Simulation summary

Formula, Symmetry, Method, B0 [GPa], experiment
V15MoC8, Cm, DFT (r2SCAN), 240, -
Ru3Rh, Pmmn, DFT (r2SCAN), 326, -
ordered Hf0.5Zr0.5O2, P21/c, DFT (r2SCAN), 220, -
Sc4Rh3Cu, P4/mmm, DFT (r2SCAN), 132, -
Mg6TiO8, Fm-3m, r2SCAN+U, 148, -
Ta2W5, R-3m, DFT (r2SCAN), 286, -
strontium digallide (SrGa2), P6/mmm, r2SCAN+rVV10, 49, -
GdPt2Zn3, P6/mmm, DFT (r2SCAN), 134, -
aluminum orthophosphate (AlPO4), Cmcm, r2SCAN+rVV10, 140, bulk modulus = 118 GPa
LiLa(CN2)2, P21/m, r2SCAN+rVV10, 84, -
BaRh3Ge2, Imma, DFT (r2SCAN), 132, -
Ni2GaAs, P21/c, DFT (r2SCAN), 140, -
BiScO4, Cmmm, r2SCAN+rVV10, 171, -
Sb4As2Se3, P-3m1, r2SCAN+rVV10, 36, -
LaIrAs, I41md, DFT (r2SCAN), 125, -
In2SnBr6, R3, r2SCAN+rVV10, 15, -
TaTc, Pm-3m, DFT (r2SCAN), 273, -
Sc3Se, Pnma, r2SCAN+rVV10, 69, -
Rb3Cu8Se6, C2/m, r2SCAN+rVV10, 44, -
CuIn2Se4, I-4, r2SCAN+rVV10, 39, -
Co2P5O16, P2/c, DFT (r2SCAN), 58, -
Sc8C3OS4, R-3m, r2SCAN+rVV10, 136, -
AsTeSe2, P1, r2SCAN+rVV10, 9, -
ZrTaN2, P4/mmm, DFT (LDA), 328, -